Computed values

AuCo2Sn (space group P-6m2), AFM stacking of FM (0001) layers by DFT (PBEsol) → net spin moment 0.00 μB per atom
L12 MnZn3 (space group Pm-3m) by LDA (VWN) (remark: not the ground state) → net spin moment 0.63 μB per atom
Mn6FePtN2 (space group P4/mmm) by LAK → net spin moment 2.30 μB per atom
VS2, sheet, on the lattice of WS2 by LDA (VWN) → net spin moment 0.21 μB per atom
RuBi2FeO6 (space group C2/m) by DFT (r2SCAN) → net spin moment 0.57 μB per atom
Fe6CoPt (space group P4/mmm), +1% (001) biaxial strain by DFT (PBEsol) → net spin moment 2.27 μB per atom
FeInO3 (space group R32) by PBEsol+U → net spin moment 0.00 μB per atom
MnZn (space group Pm-3m), +1% (110) biaxial strain by DFT (PBEsol) → net spin moment 1.40 μB per atom
CuCl2 (copper(II) chloride), two-dimensional structure by DFT (PBE) (remark: doubtful) → net spin moment 0.04 μB per atom
EuNi2GeSb (space group P4/nmm) by PBE+U → net spin moment 1.43 μB per atom
Na3Cr4Co5O16 (space group P1) by DFT (r2SCAN) → net spin moment 0.50 μB per atom
Sr3TiRuO7 (space group I4mm), -1.5% (110) biaxial strain by DFT (PBEsol) (remark: doubtful) → net spin moment 0.03 μB per atom
Mn2PdAu (space group Fm-3m) by DFT-LDA (remark: not the ground state) → net spin moment 2.04 μB per atom
BaFe2S4 (space group P6_322), [11-20] axis strained uniaxially by +2% by PBEsol+U → net spin moment 0.00 μB per atom
CoRu (space group P4/mmm) by LDA (VWN) (remark: doubtful) → net spin moment 0.00 μB per atom
Cr2Cu2C (space group P4/mmm) by DFT-LDA (remark: not the ground state; doubtful) → net spin moment 0.40 μB per atom
manganese aluminate spinel by HSEsol → net spin moment 0.00 μB per atom
CoCu (space group R-3m) by PW91 → net spin moment 0.77 μB per atom
WTiV2O8 (space group Pm) by RPBE → net spin moment 0.28 μB per atom
Zr3Nb2Cr3N8 (space group Pm) by DFT (r2SCAN) → net spin moment 0.43 μB per atom
Fe4PtNi5 (space group P2/m) by DFT (PBE) → net spin moment 1.42 μB per atom
NiFe (space group Pm-3m), at 5 GPa by LAK → net spin moment 1.92 μB per atom [observed: NiFe (alloy, Fm-3m) at ambient pressure: saturation moment per atom 1.64 μB (magnetic induction)]
NiSO4 (nickel sulfate) (space group Cmcm) by hybrid DFT (HSE06) → net spin moment 0.33 μB per atom
ZrNbFe4 (space group F-43m) by DFT (PBE) → net spin moment 0.94 μB per atom
LaTiO3 (lanthanum titanium trioxide) (space group P3m1), using the LaLuO3 cell parameters by DFT (PBE) → net spin moment 0.20 μB per atom [observed: unstrained LaTiO3 (phase not stated): saturation moment per atom 0.0014 μB (4.2 K, weak ferromagnet)]
Li2CrO2 (space group P-3m1) by DFT (PBEsol) → net spin moment 0.79 μB per atom
AgInMn2O6 (space group C2/c) by DFT (r2SCAN) → net spin moment 0.00 μB per atom
Fe4N (tetrairon nitride) (space group Pm-3m), [001] axis strained uniaxially by +1% by rSCAN → net spin moment 2.17 μB per atom [observed: unstrained Fe4N (Pm-3m): saturation moment per atom 1.8 μB (approximate, magnetometer)]
normal spinel cobalt gallate by DFT (PBEsol) → net spin moment 0.00 μB per atom
Mn2Fe2CoNi3 (space group P4mm), under an applied pressure of 20 GPa by DFT (PBE) (remark: doubtful) → net spin moment 0.05 μB per atom
Li2MnN2 (space group P-3m1), [1-100] axis strained uniaxially by -1.5% by hybrid DFT (HSE06) → net spin moment 0.60 μB per atom
CdZnMn4O8 (space group F222), +3% biaxial strain in (001), no Poisson relaxation by DFT (PBEsol) → net spin moment 0.00 μB per atom